PET-MAD-S 1.6 (machine-learned potential) gives cristobalite-like GeSe2 [I-42d] an average κL at 300 K of 4.283 W m-1 K-1, a κL perpendicular to c at 300 K of 3.796 W m-1 K-1, a c-axis component of the lattice thermal conductivity tensor at 300 K of 5.256 W m-1 K-1 and an orientation-averaged phonon thermal conductivity at 300 K for isotopically pure material of 4.441 W m-1 K-1.
PET-MAD-S 1.6 (machine-learned potential) predicts that 3R-ScCuO2 has an average κL at 300 K of 26.79 W m-1 K-1, a κL perpendicular to c at 300 K of 20.56 W m-1 K-1, a c-axis component of the lattice thermal conductivity tensor at 300 K of 39.26 W m-1 K-1 and an orientation-averaged phonon thermal conductivity at 300 K for isotopically pure material of 27.37 W m-1 K-1.
PET-OMat-S (machine-learned potential) gives tetragonal Ga2AlP2N [I-4m2, No. 119] (remark: doubtful) an average κL at 300 K of 22.62 W m-1 K-1, a κL perpendicular to c at 300 K of 24.41 W m-1 K-1 and an orientation-averaged phonon thermal conductivity at 300 K for isotopically pure material of 23.13 W m-1 K-1.
PET-OMat-S (machine-learned potential) gives B1 calcium monosulfide ((111) biaxial strain, ε = +1.6%) an average κL at 300 K of 18.22 W m-1 K-1, a κL perpendicular to c at 300 K of 18.11 W m-1 K-1, a c-axis component of the lattice thermal conductivity tensor at 300 K of 18.45 W m-1 K-1 and an orientation-averaged phonon thermal conductivity at 300 K for isotopically pure material of 19.30 W m-1 K-1.
Measurements on ZnS (F-43m) at ambient pressure find a thermal conductivity of 27 W/(m K) (m-ZnS grade). PET-OMAD-S (machine-learned potential) predicts that zinc-blende ZnS (external pressure of 3 GPa) has an average κL at 300 K of 45.37 W m-1 K-1 and an orientation-averaged phonon thermal conductivity at 300 K for isotopically pure material of 54.12 W m-1 K-1.
PET-OMAD-S (machine-learned potential) predicts that calcite-type cadmium(II) carbonate (external pressure of 6 GPa) has an average κL at 300 K of 3.762 W m-1 K-1, a κL perpendicular to c at 300 K of 3.663 W m-1 K-1, a c-axis component of the lattice thermal conductivity tensor at 300 K of 3.960 W m-1 K-1 and an orientation-averaged phonon thermal conductivity at 300 K for isotopically pure material of 3.784 W m-1 K-1.
PET-MAD-S 1.6 (machine-learned potential) predicts that tetragonal Al2BAs3 [I-4m2, No. 119] ((110) biaxial strain, ε = -0.5%) has an average κL at 300 K of 60.14 W m-1 K-1, a κL perpendicular to c at 300 K of 67.92 W m-1 K-1 and an orientation-averaged phonon thermal conductivity at 300 K for isotopically pure material of 60.69 W m-1 K-1.
As measured, unstrained InP (cubic, F-43m) has a thermal conductivity of 70 W/(m K). As measured, unstrained InP (zincblende, F-43m) has a thermal conductivity of 0.7 W/(cm K) (300 K) and a thermal conductivity of 68 W/(m K) (298 K). PET-OMat-S (machine-learned potential) gives zinc-blende indium monophosphide (under uniaxial strain of -2.25% in the [001] direction) an average κL at 300 K of 66.70 W m-1 K-1, a κL perpendicular to c at 300 K of 66.57 W m-1 K-1, a c-axis component of the lattice thermal conductivity tensor at 300 K of 66.95 W m-1 K-1 and an orientation-averaged phonon thermal conductivity at 300 K for isotopically pure material of 67.29 W m-1 K-1.
GGA-PBEsol gives rock-salt lithium chloride (external pressure of 4 GPa) an average κL at 300 K of 9.396 W m-1 K-1 and an orientation-averaged phonon thermal conductivity at 300 K for isotopically pure material of 9.756 W m-1 K-1.
When AlP (F-43m) is measured, the thermal conductivity is 92 W/(m K) (cubic). PET-MAD-S 1.6 (machine-learned potential) predicts that B3 aluminum monophosphide has an average κL at 300 K of 115.9 W m-1 K-1 and an orientation-averaged phonon thermal conductivity at 300 K for isotopically pure material of 115.9 W m-1 K-1.
PET-OMAD-S+D3(BJ) (machine-learned potential) gives Al2PSb [P-4m2] (at 2 GPa) an average κL at 300 K of 27.06 W m-1 K-1, a κL perpendicular to c at 300 K of 28.94 W m-1 K-1, a c-axis component of the lattice thermal conductivity tensor at 300 K of 23.30 W m-1 K-1 and an orientation-averaged phonon thermal conductivity at 300 K for isotopically pure material of 27.49 W m-1 K-1.
In experiments on AlAs (F-43m), the thermal conductivity is 84 W/(m K) (sphalerite, 300 K). GGA-PBEsol gives zinc-blende aluminium arsenide [F-43m, No. 216] an average κL at 300 K of 72.91 W m-1 K-1 and an orientation-averaged phonon thermal conductivity at 300 K for isotopically pure material of 72.91 W m-1 K-1.
Measurements on BP (F-43m) at ambient pressure find a thermal conductivity of 540 W/(m K). PET-MAD-S 1.6 (machine-learned potential) predicts that cubic boron monophosphide (external pressure of 2 GPa) has an average κL at 300 K of 479.8 W m-1 K-1 and an orientation-averaged phonon thermal conductivity at 300 K for isotopically pure material of 530.0 W m-1 K-1.
In experiments on SiC (4H, P63mc), the thermal conductivity is 345 W/(m K) (single crystal, along c, 300 K, semi-insulating). In experiments on SiC (hexagonal (listed as wurtzite), P63mc), the thermal conductivity is 4.9 W/(cm K). PET-OMAD-S (machine-learned potential) gives 8H-carborundum (relaxed from P63mc polymorph 2) (remark: doubtful: the k-mesh, or the interpolation on it, may be too coarse) an average κL at 300 K of 347.3 W m-1 K-1, a c-axis component of the lattice thermal conductivity tensor at 300 K of 250.9 W m-1 K-1 and an orientation-averaged phonon thermal conductivity at 300 K for isotopically pure material of 392.1 W m-1 K-1.
PET-OMat-S (machine-learned potential) gives rhombohedral ordered In0.5Ga0.5N [R3m, No. 160] an average κL at 300 K of 65.45 W m-1 K-1, a κL perpendicular to c at 300 K of 66.98 W m-1 K-1, a c-axis component of the lattice thermal conductivity tensor at 300 K of 62.40 W m-1 K-1 and an orientation-averaged phonon thermal conductivity at 300 K for isotopically pure material of 68.48 W m-1 K-1.
PET-MAD-S 1.6 (machine-learned potential) predicts that hexagonal CsSnAs [P6_3mc, No. 186] (remark: doubtful) has an average κL at 300 K of 1.354 W m-1 K-1, a κL perpendicular to c at 300 K of 1.541 W m-1 K-1, a c-axis component of the lattice thermal conductivity tensor at 300 K of 0.981 W m-1 K-1 and an orientation-averaged phonon thermal conductivity at 300 K for isotopically pure material of 1.364 W m-1 K-1.
As measured, unstrained CdS (P63mc) has a thermal conductivity of 15.9 W/(m K) (287 K). As measured, unstrained CdS (greenockite, P63mc) has a thermal conductivity of 14 W/(m K) (in the basal plane) and a thermal conductivity of 16 W/(m K) (along c). PET-OMAD-S (machine-learned potential) gives zinc-blende cadmium monosulfide ((001) biaxial strain, ε = +4.5%) (remark: doubtful) an average κL at 300 K of 16.12 W m-1 K-1, a κL perpendicular to c at 300 K of 17.17 W m-1 K-1, a c-axis component of the lattice thermal conductivity tensor at 300 K of 14.02 W m-1 K-1 and an orientation-averaged phonon thermal conductivity at 300 K for isotopically pure material of 16.91 W m-1 K-1.
PET-OMat-S (machine-learned potential) gives antifluorite dipotassium monosulfide (under uniaxial strain of +3% in the [111] direction) an average κL at 300 K of 2.529 W m-1 K-1, a κL perpendicular to c at 300 K of 2.598 W m-1 K-1, a c-axis component of the lattice thermal conductivity tensor at 300 K of 2.391 W m-1 K-1 and an orientation-averaged phonon thermal conductivity at 300 K for isotopically pure material of 2.543 W m-1 K-1.
PET-MAD-S 1.6+D3(BJ) (machine-learned potential) gives half-Heusler LiZnAs [F-43m] an average κL at 300 K of 7.721 W m-1 K-1 and an orientation-averaged phonon thermal conductivity at 300 K for isotopically pure material of 7.938 W m-1 K-1.
PET-OMat-S+D3(BJ) (machine-learned potential) predicts that rock-salt BaS [Fm-3m] has an average κL at 300 K of 7.287 W m-1 K-1 and an orientation-averaged phonon thermal conductivity at 300 K for isotopically pure material of 7.333 W m-1 K-1.
GGA-PBEsol predicts that tetragonal ordered ZnTe0.5S0.5 [P-4m2, No. 115] (remark: doubtful) has an average κL at 300 K of 11.73 W m-1 K-1, a κL perpendicular to c at 300 K of 12.47 W m-1 K-1, a c-axis component of the lattice thermal conductivity tensor at 300 K of 10.26 W m-1 K-1 and an orientation-averaged phonon thermal conductivity at 300 K for isotopically pure material of 12.30 W m-1 K-1.
PET-OMAD-S (machine-learned potential) predicts that zinc-blende BeS [F-43m] (at 9 GPa) has an average κL at 300 K of 314.9 W m-1 K-1 and an orientation-averaged phonon thermal conductivity at 300 K for isotopically pure material of 368.3 W m-1 K-1.
Experiment gives CdSe (wurtzite, P63mc) a thermal conductivity of 0.09 W/(cm K) (300 K). GGA-PBEsol predicts that zinc-blende cadmium(II) selenide [F-43m, No. 216] has an average κL at 300 K of 8.880 W m-1 K-1 and an orientation-averaged phonon thermal conductivity at 300 K for isotopically pure material of 9.198 W m-1 K-1.
PET-OMAD-S (machine-learned potential) gives MgCdS2 [P-4m2] an average κL at 300 K of 9.597 W m-1 K-1, a κL perpendicular to c at 300 K of 10.66 W m-1 K-1, a c-axis component of the lattice thermal conductivity tensor at 300 K of 7.480 W m-1 K-1 and an orientation-averaged phonon thermal conductivity at 300 K for isotopically pure material of 9.861 W m-1 K-1.
PET-OMAD-S (machine-learned potential) gives AlIn2P2As [I-4m2] (remark: doubtful) an average κL at 300 K of 17.20 W m-1 K-1, a κL perpendicular to c at 300 K of 19.62 W m-1 K-1 and an orientation-averaged phonon thermal conductivity at 300 K for isotopically pure material of 17.23 W m-1 K-1.
Experiment gives CdTe (F-43m) a thermal conductivity of 0.06 W/(cm K), or 6 W/(m K) (300 K). PET-OMat-S+D3(BJ) (machine-learned potential) gives zinc-blende cadmium(II) telluride an average κL at 300 K of 5.315 W m-1 K-1 and an orientation-averaged phonon thermal conductivity at 300 K for isotopically pure material of 5.442 W m-1 K-1.
In experiments on unstrained C (diamond, Fd-3m), the thermal conductivity is 2000 W/(m K) (293 K), the thermal conductivity is 2000 W/(m K) and the thermal conductivity is 2000 W/(m K) (type I). PET-MAD-S 1.6 (machine-learned potential) predicts that cubic diamond (carbon) ((001) biaxial strain, ε = -1%) has an average κL at 300 K of 2399 W m-1 K-1, a κL perpendicular to c at 300 K of 2376 W m-1 K-1, a c-axis component of the lattice thermal conductivity tensor at 300 K of 2447 W m-1 K-1 and an orientation-averaged phonon thermal conductivity at 300 K for isotopically pure material of 3313 W m-1 K-1.
Experimentally, GaN (P63mc) has a thermal conductivity of 2 W/(cm K), or 200 W/(m K) (300 K), a thermal conductivity of 2 W/(cm K), or 200 W/(m K) (single crystal, 1e+18 carriers per cm³, in the basal plane, 298 K, n-type, laser flash) and a thermal conductivity of 200 W/(m K) (along c). PET-MAD-S 1.6 (machine-learned potential) predicts that wurtzite gallium mononitride [P6_3mc, No. 186] has an average κL at 300 K of 215.2 W m-1 K-1, a κL perpendicular to c at 300 K of 214.7 W m-1 K-1, a c-axis component of the lattice thermal conductivity tensor at 300 K of 216.1 W m-1 K-1 and an orientation-averaged phonon thermal conductivity at 300 K for isotopically pure material of 291.9 W m-1 K-1.
In experiments on MgF2 (P42/mnm) at ambient pressure, the thermal conductivity is 14.6 W/(m K) (Kodak Irtran 1) and the thermal conductivity is 21 W/(m K) (single crystal, in the basal plane). In experiments on MgF2 (rutile, P42/mnm) at ambient pressure, the thermal conductivity is 21 W/(m K) (single crystal, along c, 300 K). PET-OMat-S (machine-learned potential) gives rutile MgF2 [P42/mnm] (at 6 GPa) an average κL at 300 K of 20.47 W m-1 K-1, a κL perpendicular to c at 300 K of 17.09 W m-1 K-1, a c-axis component of the lattice thermal conductivity tensor at 300 K of 27.24 W m-1 K-1 and an orientation-averaged phonon thermal conductivity at 300 K for isotopically pure material of 20.74 W m-1 K-1.
In the lab, Sr2TiO4 (I4/mmm) shows a thermal conductivity of 2.9 W/(m K) (film, 200 nm, along c, 295 K, time-domain thermoreflectance). PET-MAD-S 1.6 (machine-learned potential) predicts that layered perovskite distrontium titanate has an average κL at 300 K of 5.904 W m-1 K-1, a κL perpendicular to c at 300 K of 6.745 W m-1 K-1, a c-axis component of the lattice thermal conductivity tensor at 300 K of 4.223 W m-1 K-1 and an orientation-averaged phonon thermal conductivity at 300 K for isotopically pure material of 5.923 W m-1 K-1.
PET-OMat-S+D3(BJ) (machine-learned potential) gives tetragonal InAl2N3 [I-4m2, No. 119] an average κL at 300 K of 89.66 W m-1 K-1, a κL perpendicular to c at 300 K of 109.5 W m-1 K-1 and an orientation-averaged phonon thermal conductivity at 300 K for isotopically pure material of 90.25 W m-1 K-1.
PET-OMat-S (machine-learned potential) predicts that orthorhombic B2NP [Pmc2_1, No. 26] (remark: doubtful) has an average κL at 300 K of 103.3 W m-1 K-1 and an orientation-averaged phonon thermal conductivity at 300 K for isotopically pure material of 110.4 W m-1 K-1.